Computed values

Q: What does GLLB-SC give for a sheet of Sn3SSe5 (+1% biaxial strain in its plane)?
A: The hole effective mass (harmonic mean over directions) is 0.431 mₑ.

Task: estimate the r²SCAN result for LuScSi2O7 (space group C2) (+1.8% shear strain between [010] and [001]).
Answer: hole effective mass (harmonic mean over directions) 3.066 mₑ, elastic strain energy 0.957 meV/atom and shearing stress 1.423 GPa

Task: estimate the GGA-PBE result for MnZrO3 (space group R3c, No. 161) (remark: doubtful).
Answer: hole effective mass (harmonic mean over directions) 6.731 mₑ

Q: What does GGA-PBE give for Ca2LaFeO6 (space group R-3, No. 148)?
A: The hole effective mass (harmonic mean over directions) is 4.150 mₑ and the maximum spin magnetic moment on a single atom is 2.332 μ_B.

Task: estimate the GGA-PBEsol result for a 2D sheet of SnPt3S8.
Answer: hole effective mass (harmonic mean over directions) 0.633 mₑ

Task: estimate the PBE+D3(BJ) result for a 2D sheet of ordered GaSe0.5S0.5 (remark: doubtful).
Answer: hole effective mass (harmonic mean over directions) 2.400 mₑ

Task: estimate the mBJ result for BaPbTi2O6 (space group P4/mmm, No. 123) (remark: doubtful).
Answer: hole effective mass (harmonic mean over directions) 0.996 mₑ

Q: What does GGA-PBEsol give for chalcopyrite magnesium silicon nitride?
A: The hole effective mass (harmonic mean over directions) is 1.429 mₑ, the Hill shear modulus is 96.05 GPa, the Young's modulus (Voigt–Reuss–Hill average) is 244.3 GPa, the single-crystal elastic constant C11 is 309.9 GPa and the single-crystal elastic constant C12 is 95.50 GPa.
When MgSiN2 (Pna21) is measured, the shear modulus is 113 GPa (powder) and the Young's modulus is 281 GPa (powder).